r²SCAN50 run on zinc-blende indium phosphide (space group F-43m, #216) finished: average volume per atom = 24.9 Å3/atom; vs experimental value: volume 25.27 Å³/atom (diffraction)
MS2 run on tetragonal AlGa2CdBa (space group I-4m2, #119) finished: near-Fermi-level density of states (DOS, window half-width ≈ 0.2 eV) = 0.294 states/eV per atom
optB86b-vdW run on ZnCd3Te4 (space group Pmm2) finished: calculated bandgap energy = 0.63 eV
SCAN run on MgY2In (space group Fm-3m), on the lattice of MgSc2In finished: near-Fermi-level density of states (DOS, window half-width ≈ 0.2 eV) = 0.606 states/eV per atom, Fermi velocity averaged over the Fermi surface = 2.917 10⁵ m/s
EV93 run on rhombohedral SnNa2GeCl6 (space group R3, #146) (remark: doubtful) finished: average electron effective mass = 0.93 m_e
r2SCAN meta-GGA run on cubic PtIr (space group Pm-3m, #221) finished: average volume per atom = 15.1 Å3/atom
HSE06 hybrid DFT run on AlB2-type MgB2 (space group P6/mmm), +1.5% uniaxial strain along [11-20] finished: calculated bandgap energy = 0.00 eV; vs experimental value: unstrained MgB2 (P6/mmm): band gap 0 eV (a metal, no gap)
r2SCAN meta-GGA run on tetragonal GaNb2PbSb2 (space group P-4m2, #115), fixed GeNb2GaSb2 cell finished: near-Fermi-level density of states (DOS, window half-width ≈ 0.2 eV) = 0.340 states/eV per atom
optB88-vdW run on SnPb3C2Ge2 (space group Pmm2), +0.8% biaxial strain in the (001) plane finished: near-Fermi-level density of states (DOS, window half-width ≈ 0.2 eV) = 0.288 states/eV per atom
GGA-PBEsol run on tetragonal Ga4InCuSe8 (space group P-42m, #111) finished: compression modulus = 43 GPa
GGA-PBEsol run on monoclinic Sn5Si7 (space group Cm, #8) finished: near-Fermi-level density of states (DOS, window half-width ≈ 0.4 eV) = 0.134 states/eV per atom
PET-OMat-S (machine-learned potential) run on hexagonal ZnCoLa (space group P-6m2, #187) (remark: doubtful: the cell is unstable against strain in DFT) finished: single-crystal elastic constant C11 = 86.84 GPa, single-crystal elastic constant C12 = 97.32 GPa, single-crystal elastic constant C13 = 52.66 GPa, single-crystal elastic constant C33 = 89.98 GPa, single-crystal elastic constant C44 = 20.54 GPa
r²SCAN-L run on orthorhombic ZrTaCN (space group Pmm2, #25), fixed HfZrCN cell finished: calculated bandgap energy = 0.00 eV
GGA-PBEsol run on GeSiO4 (space group P2221) finished: wavenumber of the lowest-lying optical phonon at the Brillouin zone centre (negative if imaginary) = 37.85 1/cm
HSE06 hybrid DFT run on hexagonal Ga2Rb2SiGe (space group P-6m2, #187), +1% biaxial strain parallel to (0001) finished: unit cell dimension a = 4.264 Å, lattice parameter c = 11.61 Å, crystallographic density Dx = 3.733 g cm⁻³, average distance from each atom to its closest neighbor = 2.908 Å, minimum distance from Ge to its nearest neighbors = 2.462 Å, maximum distance from Ge to its first-shell neighbors = 2.462 Å
PBEsol+SOC run on MgNbCu4 (space group F-43m) finished: near-Fermi-level density of states (DOS, window half-width ≈ 0.2 eV) = 0.820 states/eV per atom
RS-DDH run on GdGa3O6 (space group R3), -1.2% uniaxial strain along [0001] finished: highest spin magnetic moment among all atomic sites = 6.842 μB
rVV10+SOC run on cubic GaAlMn6N2 (space group Fm-3m, #225) finished: near-Fermi-level density of states (DOS, window half-width ≈ 0.2 eV) = 0.997 states/eV per atom, highest spin magnetic moment among all atomic sites = 1.298 μB, max. abs. orbital moment on a single atom = 0.039 μB
r2SCAN meta-GGA run on CuNbAl2 (space group P4/mmm) finished: crystallographic density Dx = 5.926 g cm⁻³, average distance from each atom to its closest neighbor = 2.730 Å, unit cell dimension a = 3.961 Å, lattice parameter c = 3.758 Å, mean distance between the copper site and the 12 closest atoms = 2.754 Å
OFR2 run on rock-salt hafnium nitride, +1.2% [111] uniaxial strain finished: calculated bandgap energy = 0.00 eV; vs experimental value: unstrained HfN (Fm-3m): band gap 0 eV (a metal, no gap)
r2SCAN meta-GGA run on tetragonal Ga4AsBi3 (space group I-42m, #121) finished: average volume per atom = 29.4 Å3/atom
DFT-LDA run on B1 zirconium nitride, +2.4% [001] uniaxial strain finished: ρ0λ within the basal plane = 6.477 10⁻¹⁶ Ω m², ρλ along the c-axis = 6.827 10⁻¹⁶ Ω m², strain energy = 10.83 meV per atom, σ (uniaxial, tension positive) = 12.07 GPa
r²SCAN+D3(BJ)-ATM run on trigonal Ga2Mg2S2Se3 (space group P-3m1, #164) finished: average electron effective mass = 0.17 m_e
PET-OMAD-S (machine-learned potential) run on orthorhombic In4BSb5 (space group Imm2, #44), +1% biaxial strain parallel to (001) (remark: without LO-TO splitting) finished: highest-frequency Γ mode without LO–TO splitting = 515 1/cm